DFT results

| Compound | Space group | Case | Method | Remark | Result | observed |
|---|---|---|---|---|---|---|
| GeSSe | P3m1 | - | rev-vdW-DF2 | - | shear modulus (Hill average) 13.64 GPa; Young's modulus (Hill average) 36.32 GPa; elastic constant C11 84.94 GPa; elastic constant C12 50.19 GPa; elastic constant C13 20.61 GPa; elastic constant C33 31.19 GPa | - |
| NiPt6Ga | P4/mmm | - | SevenNet-0 (machine-learned potential) | - | shear modulus (Hill average) 45.09 GPa; Young's modulus (Hill average) 126.8 GPa; elastic constant C13 209.4 GPa; elastic constant C33 256.5 GPa; elastic constant C44 65.65 GPa; highest zone-centre vibration of the computed cell 175.3 cm⁻¹ | - |
| Te | C2/m | - | SevenNet-0 (machine-learned potential) | doubtful | shear modulus (Hill average) 6.41 GPa; Young's modulus (Hill average) 18.42 GPa; Poisson's ratio (Hill average) 0.437; longitudinal speed of sound in a polycrystal 2.983 km/s; transverse speed of sound in a polycrystal 0.995 km/s; elastic Debye temperature 105.3 K | Te (A8, P3121): shear modulus 15.7 GPa; Te (P3121): longitudinal speed of sound 2610 m/s, Debye temperature 152 K (calorimetric, limit T to 0 K); Te (P3221): transverse speed of sound 1.41 km/s (polycrystal, 98% dense, ultrasonic pulse-echo); Te (hexagonal, P3121): Young's modulus 40 GPa, Poisson's ratio 0.33 |
| Nb3WSi2 | C2 | - | PET-MAD-S 1.6 (machine-learned potential) | - | shear modulus (Hill average) 114.1 GPa; Young's modulus (Hill average) 282.5 GPa; Poisson's ratio (Hill average) 0.238; longitudinal speed of sound in a polycrystal 6.035 km/s; transverse speed of sound in a polycrystal 3.539 km/s; elastic Debye temperature 465.9 K | - |
| zinc-blende AlN | - | - | PBEsol | - | shear modulus (Hill average) 119.5 GPa; Young's modulus (Hill average) 299.5 GPa; elastic constant C11 287.9 GPa; elastic constant C12 159.0 GPa; elastic constant C44 180.6 GPa | AlN (P63mc): shear modulus 130 GPa (polycrystal, ultrasonic), Young's modulus 350 GPa (typical value) |
| PtAgRh3 | R3m | - | PET-OMAD-S (machine-learned potential) | - | shear modulus (Hill average) 97.04 GPa; Young's modulus (Hill average) 255.1 GPa; elastic constant C11 406.0 GPa; elastic constant C12 166.3 GPa; elastic constant C13 139.2 GPa; elastic constant C33 368.4 GPa | - |
| In2AlP2As | P3m1 | - | GFN1-xTB (tight binding) | - | shear modulus (Hill average) 21.62 GPa; Young's modulus (Hill average) 58.15 GPa; elastic constant C11 96.34 GPa; elastic constant C12 48.10 GPa; elastic constant C13 41.73 GPa; elastic constant C33 107.2 GPa | - |
| AlNbO4 | P2/c | - | SevenNet-l3i5 (machine-learned potential) | - | shear modulus (Hill average) 67.67 GPa; Young's modulus (Hill average) 182.0 GPa; Poisson's ratio (Hill average) 0.345; longitudinal speed of sound in a polycrystal 7.644 km/s; transverse speed of sound in a polycrystal 3.722 km/s; elastic Debye temperature 570.0 K | - |
| WO3 | Pm-3m | - | MACE-MPA-0 (machine-learned potential) | - | shear modulus (Hill average) 112.7 GPa; Young's modulus (Hill average) 286.3 GPa; energy relative to the P4/nmm structure 1.48 meV/atom; Poisson's ratio (Hill average) 0.271; longitudinal speed of sound in a polycrystal 7.321 km/s; transverse speed of sound in a polycrystal 4.105 km/s | - |
| YScTi2O6 | P21/c | - | MACE-MPA-0 (machine-learned potential) | - | shear modulus (Hill average) 54.98 GPa; Young's modulus (Hill average) 145.5 GPa; Poisson's ratio (Hill average) 0.323; longitudinal speed of sound in a polycrystal 6.838 km/s; transverse speed of sound in a polycrystal 3.498 km/s; elastic Debye temperature 509.2 K | - |
| NaCl-type LuS | - | - | SevenNet-l3i5 (machine-learned potential) | - | shear modulus (Hill average) 29.74 GPa; Young's modulus (Hill average) 81.08 GPa; elastic constant C11 196.1 GPa; elastic constant C12 49.92 GPa; elastic constant C44 14.61 GPa; Poisson's ratio (Hill average) 0.363 | - |
| VNb2CN2 | P-3m1 | - | MACE-MPA-0 (machine-learned potential) | - | shear modulus (Hill average) 132.9 GPa; Young's modulus (Hill average) 342.9 GPa; elastic constant C11 444.6 GPa; elastic constant C12 202.4 GPa; elastic constant C13 195.6 GPa; elastic constant C33 383.4 GPa | - |
| MoW2N3 | I4/mmm | - | MACE-MPA-0 (machine-learned potential) | - | shear modulus (Hill average) 88.99 GPa; Young's modulus (Hill average) 248.4 GPa; elastic constant C11 543.1 GPa; elastic constant C12 430.4 GPa; elastic constant C13 255.6 GPa; elastic constant C33 616.7 GPa | - |
| TiSnS4 | P3m1 | - | PBE+D3(BJ) | - | shear modulus (Hill average) 22.99 GPa; Young's modulus (Hill average) 57.78 GPa; elastic constant C11 136.3 GPa; elastic constant C12 32.43 GPa; elastic constant C13 11.71 GPa | - |
| GeC | F-43m | on the lattice of SiC | PET-MAD-S 1.6+D3(BJ) (machine-learned potential) | - | shear modulus (Hill average) 183.7 GPa; Young's modulus (Hill average) 469.5 GPa; elastic constant C11 500.4 GPa; elastic constant C12 279.1 GPa; elastic constant C44 258.0 GPa; Poisson's ratio (Hill average) 0.278 | - |
| TaNbC | P3m1 | - | MACE-MPA-0 (machine-learned potential) | - | shear modulus (Hill average) 104.9 GPa; Young's modulus (Hill average) 277.4 GPa; elastic constant C11 438.6 GPa; elastic constant C12 166.1 GPa; elastic constant C13 166.8 GPa; elastic constant C33 458.4 GPa | - |
| Cd4GeSiO8 | P3m1 | - | SevenNet-l3i5 (machine-learned potential) | - | shear modulus (Hill average) 21.87 GPa; Young's modulus (Hill average) 60.87 GPa; elastic constant C11 101.2 GPa; elastic constant C12 79.90 GPa; elastic constant C13 77.22 GPa; elastic constant C33 214.5 GPa | - |
| Al4GeO8 | C2/m | - | SevenNet-l3i5+D3(BJ) (machine-learned potential) | - | shear modulus (Hill average) 95.39 GPa; Young's modulus (Hill average) 241.7 GPa; Poisson's ratio (Hill average) 0.267; longitudinal speed of sound in a polycrystal 8.732 km/s; transverse speed of sound in a polycrystal 4.924 km/s; elastic Debye temperature 756.5 K | - |
| Sr2ZrPbO6 | P4/mmm | on the lattice of Ba2ZrPbO6 | MACE-MPA-0 (machine-learned potential) | - | shear modulus (Hill average) 61.71 GPa; Young's modulus (Hill average) 155.0 GPa; elastic constant C11 186.0 GPa; elastic constant C12 77.48 GPa; elastic constant C13 53.72 GPa; elastic constant C33 209.6 GPa | - |
| Al5GaAs6 | P31m | - | PET-MAD-S 1.6 (machine-learned potential) | - | shear modulus (Hill average) 39.69 GPa; Young's modulus (Hill average) 99.74 GPa; elastic constant C11 127.4 GPa; elastic constant C12 45.92 GPa; elastic constant C13 30.21 GPa; elastic constant C33 146.8 GPa | - |
| marcasite-type RuSb2 | - | - | LDA | - | shear modulus (Hill average) 85.64 GPa; Young's modulus (Hill average) 211.0 GPa; Poisson's ratio (Hill average) 0.232; longitudinal speed of sound in a polycrystal 5.208 km/s; transverse speed of sound in a polycrystal 3.077 km/s; elastic Debye temperature 367.4 K | Debye temperature 359 K (single crystal, calorimetric, specific heat) |
| ScCu2InO4 | C2/m | - | PBEsol | - | shear modulus (Hill average) 39.31 GPa; Young's modulus (Hill average) 107.8 GPa; Poisson's ratio (Hill average) 0.371; longitudinal speed of sound in a polycrystal 5.886 km/s; transverse speed of sound in a polycrystal 2.662 km/s | - |
| MgGeN2 | P3m1 | - | PET-MAD-S 1.6 (machine-learned potential) | - | shear modulus (Hill average) 83.83 GPa; Young's modulus (Hill average) 208.8 GPa; elastic constant C11 261.8 GPa; elastic constant C12 90.09 GPa; elastic constant C13 54.36 GPa; elastic constant C33 310.0 GPa | - |
| RuNi2AgAl4 | P4/mmm | - | PET-OMat-S (machine-learned potential) | - | shear modulus (Hill average) 44.40 GPa; Young's modulus (Hill average) 121.3 GPa; elastic constant C11 246.0 GPa; elastic constant C12 70.02 GPa; elastic constant C13 137.6 GPa; elastic constant C33 171.2 GPa | - |
| MgCuO2 | P-6m2 | - | SevenNet-l3i5 (machine-learned potential) | - | shear modulus (Hill average) 24.08 GPa; Young's modulus (Hill average) 67.86 GPa | - |
| InGaAlAs3 | P3m1 | - | PBE | - | shear modulus (Hill average) 33.46 GPa; Young's modulus (Hill average) 83.98 GPa; elastic constant C11 106.1 GPa; elastic constant C12 34.89 GPa; elastic constant C13 28.51 GPa; elastic constant C33 118.4 GPa | - |
| ordered Sn1.5Ge3.5C | Cm | - | PET-OMAD-S (machine-learned potential) | - | shear modulus (Hill average) 34.70 GPa; Young's modulus (Hill average) 89.83 GPa; Poisson's ratio (Hill average) 0.294; Vickers hardness (empirical estimate) 5.239 GPa; longitudinal speed of sound in a polycrystal 4.527 km/s; transverse speed of sound in a polycrystal 2.443 km/s | - |
| C | Fd-3m | - | LDA | - | shear modulus (Hill average) 539.8 GPa; Young's modulus (Hill average) 1168 GPa; elastic constant C11 1098 GPa; elastic constant C12 149.8 GPa; elastic constant C44 588.5 GPa | shear modulus 530.6 GPa (diamond, 300 K), Young's modulus 1000 GPa (diamond, type IIa), C11 1040 GPa (diamond), C12 125.2 GPa (diamond), C44 576 GPa (diamond, 300 K) |
| Y2Sc3InAs6 | Cm | - | PET-OMat-S (machine-learned potential) | - | shear modulus (Hill average) 39.07 GPa; Young's modulus (Hill average) 99.68 GPa | - |
| NbP | I41md | - | PBE | - | shear modulus (Hill average) 109.2 GPa; Young's modulus (Hill average) 274.5 GPa; elastic constant C11 326.4 GPa; elastic constant C12 151.0 GPa; elastic constant C13 123.0 GPa; elastic constant C33 263.4 GPa | C11 350 GPa (tetragonal non-centrosymmetric, single crystal, 77 K, ultrasound pulse-echo), C33 270 GPa (tetragonal non-centrosymmetric, single crystal, 77 K, ultrasound pulse-echo) |
| MgZnSeTe | R3m | - | PET-OMat-S (machine-learned potential) | - | shear modulus (Hill average) 18.37 GPa; Young's modulus (Hill average) 48.19 GPa; elastic constant C11 75.45 GPa; elastic constant C12 32.64 GPa; elastic constant C13 23.27 GPa; elastic constant C33 74.82 GPa | - |
| AlW6 | Fmmm | - | PET-OMAD-S (machine-learned potential) | - | shear modulus (Hill average) 102.1 GPa; Young's modulus (Hill average) 271.1 GPa | - |